Ca2ZrTiO6 (I4/m) by rigid-ion Morse (force field) (remark: without LO-TO splitting) -> top optical phonon 934 cm-1
Nb3W3Al2 (R32, no. 155) by PET-OMAD-S (machine-learned potential) -> lowest optical phonon at the zone centre (negative if imaginary) 89.85 cm⁻¹
CuIn2 (P-3m1), at 4 GPa by RPBE -> density of states within about 0.2 eV of the Fermi level 0.331 states/eV per atom, mean Fermi velocity 10.86 10⁵ m/s
TiNbCu3 (I4mm, no. 107) by LDA -> net moment 0.00 μB/atom
ScIn2GaN4 (Cm), -1.5% biaxial strain in the (001) plane by SevenNet-0 (machine-learned potential) -> energy relative to the unstrained cell 4.185 meV/atom, mean in-plane stress, positive in tension -3.126 GPa
stannite-type Cu2FeSnSe4 by PET-OMat-S (machine-learned potential) (remark: not the ground state) -> energy of formation -0.24 eV/atom; vs observed: formation enthalpy -254 kJ/mol (298.15 K, calorimetry of direct synthesis from the elements)
VS2, isolated sheet by PET-OMat-S (machine-learned potential) -> lowest optical phonon at the zone centre (negative if imaginary) 205.3 cm⁻¹
HfW2Mo3N6 (P-3m1, no. 164), at 6 GPa by PET-OMat-S (machine-learned potential) -> volume 10.2 Å³/atom
La2FeTiS6 (Fm-3m), at 1.5 GPa by PET-OMAD-S (machine-learned potential) -> volume 18.7 Å³/atom
MoW2O9 (Cmmm, no. 65) by revPBE -> calculated band gap 0.20 eV
PbSrTi2O6 (P4mm), -3% uniaxial strain along [110] by WC -> calculated band gap 1.81 eV; vs observed: Pb0.5Sr0.5TiO3 (alloy): optical gap 3.55 eV (film)
TiO2 (P3_121, no. 152), -1.5% uniaxial strain along [0001] by PBE -> energy relative to the unstrained cell 0.644 meV/atom, uniaxial stress, positive in tension -0.657 GPa
WC-type NbN, +1% biaxial strain in the (0001) plane by optB88-vdW -> volume 11.2 Å³/atom; vs observed: unstrained NbN (P-6m2): volume 10.44 Å³/atom (diffraction)
ZnSn3O4 (P4mm), at 6 GPa by r²SCAN+rVV10 -> change in volume -12.67 %
BiCuSeO (P4/nmm) by r2SCAN -> lattice constant a 3.922 Å, lattice constant c 9.021 Å, density 8.794 g/cm³, mean distance to the nearest neighbour 2.417 Å, shortest distance from Bi to its first shell of neighbours 2.330 Å, longest distance from Bi to its first shell of neighbours 2.330 Å; vs observed: a = 3.922, c = 8.916 Å (ZrCuSiAs-type tetragonal, ceramic, 300 K, XRD Rietveld refinement), density 8.9 g/cm³ (ZrCuSiAs type, 298 K, theoretical density from lattice parameters)
AgZn (R-3m, no. 166) by MACE-MPA-0 (machine-learned potential) -> volume 16.4 Å³/atom; vs observed: AgZn (Pm-3m): volume 15.72 Å³/atom (diffraction)